Calculated properties

Experiment gives NbSbO4 (Pna21) a volume of 13.47 Å³/atom (diffraction). At the BLYP level, NbSbO4 (Pna21, orthorhombic) shows a volume of 14.9 Å³/atom. According to RPBE, α-Nb2C (Pnma, orthorhombic) has a volume of 14.3 Å³/atom.